| Compound | Symmetry | experiment | Theory | Volume [Å³/atom] |
|---|---|---|---|---|
| C30H10F6N2O4S2 | P21/c | volume = 11.15 Å³/atom (296 K, diffraction) | r2SCAN+D3(BJ) | 10.9 |
| CsBrF2 | R-3m | - | r2SCAN | 30.9 |